Computed values

When Cr3Os (Pm-3n) is measured, the volume is 12.79 Å³/atom (diffraction). At the PET-OMAD-S (machine-learned potential) level, A15 Cr3Os shows a V/N of 12.1 Å³ per atom.

According to DFT-PBEsol, SnSi2O6 (space group C222) (same cell size and shape as GeSi2O6) has a theoretical min. direct gap of 3.402 eV.

According to DFT-PBE, B2NSb (space group P3m1) has a V/N of 12.2 Å³ per atom.

At the MACE-MPA-0 (machine-learned potential) level, CaLaFe2O6 (space group Fm-3m) shows a K0 of 160 GPa.

According to DFT-PBEsol, ZrTi (space group P-3m1) has a V/N of 19.5 Å³ per atom.

According to hybrid DFT (HSE06), InScN2 (space group P3m1) (same cell size and shape as InAlN2) has a theoretical min. direct gap of 3.023 eV.

According to DFT (r2SCAN), Zr3Ge3N8 (space group R3) has a lattice constant a of 9.501 Å, a cell length c of 6.875 Å, a volumetric mass density of 5.595 g cm⁻³, a mean nearest-neighbour distance of 1.892 Å, a d_min(Zr–first shell) of 2.008 Å and a largest Zr–ligand distance in the first coordination shell of 2.204 Å.

According to DFT (LDA), MgZnSSe (space group R3m) (same cell size and shape as MgCdSSe) has a theoretical min. direct gap of 0.919 eV.

According to DFT-PBE, Ti4Mo2AlSn (space group R-3m) has a ΔEf of -0.28 eV per atom.

At the DFT (r2SCAN) level, Ta4VC5 (space group C2/m) shows a near-Fermi-level density of states (DOS, window half-width ≈ 0.2 eV) of 0.327 states/eV per atom.

According to DFT-PBE, AuCu5Sn6 (space group C2/m) (biaxially strained by -3% in the (010) plane) has a near-Fermi-level density of states (DOS, window half-width ≈ 0.4 eV) of 0.385 states/eV per atom, a strain energy of 14.91 meV/atom and an average in-plane stress (σxx + σyy)/2 (tensile > 0) of -3.871 GPa.

At the DFT (r2SCAN) level, thallium hexachlorostannate (space group Fm-3m) (biaxially strained by +1.6% in the (110) plane) shows an average electron effective mass of 0.50 mₑ.

According to PET-OMat-S (machine-learned potential), Zn4TeSe3 (space group P-43m) (remark: without LO-TO splitting) has a highest-frequency Γ mode without LO–TO splitting of 191 1/cm.

According to DFT (LDA), NaBa4Bi3O (space group I4/mcm) (uniaxial strain ∥ [001]: +3%) has a theoretical band-gap energy of 0.24 eV.

At the DFT-PBE level, Sr2MgIrO6 (space group Fm-3m) (biaxially strained by -2.4% in the (001) plane) (remark: not the ground state) shows a near-Fermi-level density of states (DOS, window half-width ≈ 0.2 eV) of 0.509 states/eV per atom, a spin polarisation of the electronic states near the Fermi level of 1.05 %, a highest spin moment of any atom of 0.652 μ_B and an average in-plane stress (σxx + σyy)/2 (tensile > 0) of -6.910 GPa.

According to DFT-PBE, a freestanding sheet of Zn2NI (remark: doubtful) has an ionisation energy of 4.56 eV.

As measured, HgTe (F-43m) has a volume of 33.50 Å³/atom (diffraction). At the PET-MAD-S 1.6 (machine-learned potential) level, coloradoite (mercury telluride) shows a V/N of 35.6 Å³ per atom.

In the lab, MgS (Fm-3m) shows a volume of 17.61 Å³/atom (diffraction). According to PET-OMat-S (machine-learned potential), MgS (space group F-43m) has a V/N of 23.1 Å³ per atom.

According to PET-OMat-S (machine-learned potential), In4PNSb2 (space group Pmm2) has a min. optical phonon freq. at Γ (imag. as negative) of 32.17 1/cm.

According to DFT-PBE, Cs2ZrF4I2 (space group P4/mmm) has a N(EF) of 0.515 states/eV per atom.

According to DFT-PBE, GaAl2N3 (space group Pm) (-0.5% uniaxial strain along [010]) has an average electron effective mass of 0.26 mₑ.

According to PBE+U, Co2FeAl3O8 (space group R-3m) has a highest spin moment of any atom of 4.260 μ_B.

At the DFT-PBE level, Ca4CSI2 (space group C2/m) (remark: doubtful) shows a harmonic mean of the directional hole effective masses of 2.082 mₑ.

At the DFT (LDA) level, Ga4N3As (space group Pmm2) (+0.75% shear strain between [010] and [100]) shows a near-Fermi-level density of states (DOS, window half-width ≈ 0.2 eV) of 0.088 states/eV per atom.

According to CHGNet 0.3.0 (machine-learned potential), Ga6AlSb7 (space group Imm2) (at 3 GPa) has a V/N of 27.7 Å³ per atom.

According to DFT-PBE, SnPt2Te6 (space group P-3m1) has a near-Fermi-level density of states (DOS, window half-width ≈ 0.2 eV) of 0.470 states/eV per atom.

At the DFT-PBE level, K2LiBiI6 (space group Fm-3m) (remark: doubtful: it includes the strain energy of another functional's geometry) shows a ΔEf of -1.08 eV per atom.

In experiments on Mg3B2O6 (Pnnm), a = 4.497, b = 5.398, c = 8.416 Å (diffraction, on the paper's own axes) and the density is 3.11 g/cm³ (kotoite). At the DFT-PBEsol level, Mg3B2O6 (space group Pnnm) shows a lattice constant a of 4.503 Å, a length of lattice vector b of 5.378 Å, a cell length c of 8.426 Å, a volumetric mass density of 3.101 g cm⁻³, a mean nearest-neighbour distance of 1.571 Å and a d_min(Mg–first shell) of 2.044 Å.

According to revPBE+D3(BJ), a freestanding sheet of PbZnTe2 (biaxial in-plane strain ε = -0.5%) (remark: doubtful) has an ionisation energy of 5.24 eV.

At the DFT-PBE level, Ga3Al3P4As2 (space group Pmm2) (uniaxial strain ∥ [010]: -1%) shows a largest Ga–ligand distance in the first coordination shell of 2.461 Å and a mean ε_trans of 0.226 %.

Measurements on PtGe (Pnma) find a volume of 16.14 Å³/atom (diffraction). According to DFT-PBE, MnP-type platinum monogermanide has a V/N of 16.9 Å³ per atom.

At the PBE+D3(BJ) level, alpha-cristobalite germanium dioxide (space group P41212) (biaxially strained by -1.2% in the (001) plane) shows a strain energy of 0.610 meV/atom and an average in-plane stress (σxx + σyy)/2 (tensile > 0) of -0.507 GPa.